{"formula": "CuHg2InSe4", "sg": "Cm", "xc": "MACE-MPA-0 (machine-learned potential)", "bulk elastic modulus [GPa]": 40}
{"formula": "Pd2AgSn", "sg": "Fm-3m", "xc": "LAK", "electronic density of states near the Fermi level (within about 0.4 eV) [states/eV per atom]": 0.397}
{"formula": "LiNb3O8", "sg": "P1", "case": "neutral O vacancy (site 4 of 8), supercell size: 36 atoms", "xc": "r2SCAN+D3(BJ)", "total magnetization of the cell [Bohr magnetons]": 2, "maximum local spin moment [Bohr magnetons]": 0.338}
{"formula": "LaY2Ni4Zn2(010) surface", "sg": "C2/m", "case": "6.2-Å-thick slab", "xc": "DFT-PBEsol", "vacuum work function [eV]": 3.54}
{"formula": "Nb5Ir4Pd(101) surface", "sg": "P4/mmm", "case": "5.6-Å-thick slab", "xc": "r2SCAN+SOC", "electronic density of states near the Fermi level (within about 0.2 eV) [states/eV per atom]": 1.103}
{"formula": "Ti5In2Bi", "sg": "I4/mmm", "case": "(100) surface, 4.2 Å film", "xc": "HISS", "calculated band gap Eg [eV]": 0.00}
{"formula": "Fe4Co4Ni5", "sg": "I4/m", "case": "neutral Ni vacancy (next to 4 Fe and 8 Ni), relative to the pure elements, supercell of 26 atoms", "xc": "DFT-HSE06", "remark": "doubtful: it includes the strain energy of another functional's geometry", "formation enthalpy [eV]": 1.88}
{"formula": "Sc6SiSe3S2", "sg": "C2/m", "xc": "DFT-PBEsol", "lowest optical phonon frequency at Γ (imaginary shown as negative) [cm^-1]": 111.7}
{"formula": "FePd3Cu(001) surface", "sg": "Cmcm", "case": "7.7-Å-thick slab", "xc": "r2SCAN+rVV10", "remark": "doubtful: it includes the strain energy of another functional's geometry", "E_surf [J/m²]": 2.16}
{"formula": "WFeIr2(100) surface", "sg": "I4/mmm", "case": "7.7-Å-thick slab", "xc": "DFT-r2SCAN", "electronic density of states near the Fermi level (within about 0.2 eV) [states/eV per atom]": 0.972, "electron spin polarization in an energy window around EF [%]": -11.97, "maximum local spin moment [Bohr magnetons]": 3.050}
{"formula": "SbPS4(110) surface", "sg": "C222_1", "case": "5.4-Å-thick slab", "xc": "DFT (LDA)", "electron affinity (EA) [eV]": 3.94}
{"formula": "Ni2GaO4", "sg": "I4_1/amd", "case": "Zn on the Ga site, 1-in-4 replacement", "xc": "DFT-PBEsol", "substitution energy [eV]": 1.00}
{"formula": "GaAlBAs3", "sg": "Cm", "case": "Sn on the As site (site 1 of 3), 1-in-18 replacement", "xc": "optB88-vdW", "remark": "doubtful", "total magnetization of the cell [Bohr magnetons]": 0.333, "maximum local spin moment [Bohr magnetons]": 0.058}
{"formula": "K4LiCuAsSb", "sg": "Cm", "xc": "DFT-r2SCAN", "G_Hill [GPa]": 9.50, "Young's modulus (Voigt–Reuss–Hill average) [GPa]": 24.52, "maximum zone-centre vibrational frequency of the computational cell [cm^-1]": 463.0, "Poisson's ratio from the Hill-averaged bulk and shear moduli": 0.290, "longitudinal acoustic velocity (polycrystalline average) [km s⁻¹]": 3.379, "shear sound speed (polycrystalline) [km s⁻¹]": 1.839}
{"formula": "Cd2HgS3(010) surface", "sg": "Cmc2_1", "case": "10.8-Å-thick slab", "xc": "N12-SX", "electron affinity (EA) [eV]": 4.12}
{"formula": "In2GaN3", "sg": "C2221", "case": "neutral Ga vacancy, 24-atom cell", "xc": "DFT-PBEsol", "remark": "doubtful: the moment doesn't fit the electron count, so bands are partly filled on this k-mesh", "calculated HOMO-LUMO gap [eV]": 0.000}
{"formula": "Ga5AlP4As2", "sg": "Cm", "xc": "optB88-vdW", "electron band mass [m₀]": 0.12}
{"formula": "Ta2Si", "sg": "I4/mcm", "case": "Pb on the Si site, 1-in-8 replacement", "xc": "DFT-PBEsol", "substitution energy [eV]": 4.66}
{"formula": "B2 PdCu", "sg": "Pm-3m", "xc": "r2SCAN+SOC", "electronic density of states near the Fermi level (within about 0.4 eV) [states/eV per atom]": 1.035}
{"formula": "Sr2Cu2ZnO2Se2", "sg": "I4/mmm", "case": "(100) surface, 4.0 Å film", "xc": "DFT-HSE06", "calculated band gap Eg [eV]": 1.07, "experiment": "bulk Sr2Cu2ZnO2Se2 (I4/mmm): band gap = 2.16 eV (powder, diffuse reflectance)"}
{"formula": "Ca5Cu2Cd", "sg": "Fmmm", "case": "La on the Ca site (9-fold site), 1-in-20 replacement", "xc": "DFT-r2SCAN", "substitution energy [eV]": 0.14}
{"formula": "Hf3Zr3C2N4", "sg": "P3m1", "case": "neutral C vacancy (next to 6 Zr), relative to the pure elements, supercell of 36 atoms", "xc": "DFT-HSE06", "remark": "doubtful: it includes the strain energy of another functional's geometry", "formation enthalpy [eV]": 1.78}
{"formula": "Hg2Zn2SeTe3", "sg": "P3m1", "case": "neutral Hg vacancy (next to 1 Se and 3 Te), relative to the pure elements, supercell of 32 atoms", "xc": "N12", "remark": "doubtful: it includes the strain energy of another functional's geometry", "formation enthalpy [eV]": 1.20}
{"formula": "MgTa2O6", "sg": "P42/mnm", "case": "Sc substituting for Ta, 1 in 8", "xc": "DFT-PBEsol", "remark": "doubtful: the moment doesn't fit the electron count, so bands are partly filled on this k-mesh", "calculated largest spacing between adjacent energy levels near the Fermi level [eV]": 3.178, "calculated HOMO-LUMO gap [eV]": 0.000, "experiment": "MgTa2O6 (P42/mnm): optical gap = 4.28 eV (at an unstated temperature, from the absorption edge in transmission, on a single crystal)"}